tetragonal LaPtAs(110) [#109], 4.5 Å thick / WC / work function 3.25 eV
tetragonal UPd2Ge2(100) [#139], 6.1 Å thick / PBEsol (remark: not the ground state) / work function 4.16 eV
C49-TiSi2(110), 10.2 Å thick / HSE12s / work function 3.29 eV; vs experimental value: TiSi2 (Fddd): work function = 4.53 eV (photoemission in ultrahigh vacuum)
tetragonal Sc2Cu2Sn(100) [#127], 3.5 Å thick / N12 / work function 3.33 eV
rhombohedral MgScS2(11-20) [#166], 7.2 Å thick / PBEsol / work function 3.14 eV
Mo2Ru3Ni [P3m1], (11-20) surface, 8.1 Å film / vdW-DF3-opt1 / work function 4.48 eV
HfMoGe [Pnma], (100) surface, 10.4 Å film / r²SCAN / work function 3.25 eV
tetragonal Ti4MoIr5(110) [#123], 8.1 Å thick / MS0 / work function 4.43 eV
Ti2Ni3Si4 [P-3m1], (11-20) surface, 5.7 Å film / PBEsol / work function 4.48 eV
Cu2TeCl6, neutral Cu_Te in a sheet, 36 atoms per supercell / PBEsol / work function 6.14 eV
orthorhombic TiV2Si6(001) [#21], 12.8 Å thick / r²SCAN / work function 4.23 eV
trigonal FeCo3Pd2(11-20) [#164], 7.8 Å thick / r²SCAN / work function 4.40 eV
tetragonal WSi(101) [#129], 11.0 Å thick / LDA / work function 4.96 eV
orthorhombic ScPdP(001) [#62], 11.2 Å thick / PBEsol / work function 3.23 eV
Ba5Sr4Mg [P4/mmm], (101) surface, 12.9 Å film / r²SCAN / work function 2.38 eV
V4Mo, (0001) film, about 9 Å thick ({111} on the underlying cubic axes) / LDA / work function 3.99 eV
Nb2Rh5Pt5 [C2/m], (100) surface, 15.6 Å film / HISS / work function 4.57 eV
monoclinic Sc3SiSe(001) [#11], 15.1 Å thick / HSE06 / work function 3.13 eV
orthorhombic Ru2CuAl3(001) [#51], 12.6 Å thick / LDA / work function 4.78 eV
TiCo2Se3 [P21/m], sheet, 1 layer / r²SCAN / work function 5.01 eV
tetragonal V5Cr4(100) [#139], 8.7 Å thick / MGGAC / work function 4.10 eV
Zr3FeCu [C2/m], (100) surface, 7.8 Å film / r²SCAN / work function 2.82 eV
HfTa3Si2 [Fmm2], (110) surface, 6.6 Å film / AM05 / work function 3.66 eV
tetragonal Sr2Ti2Bi2OF2(100) [#139], 6.1 Å thick / PBEsol / work function 2.99 eV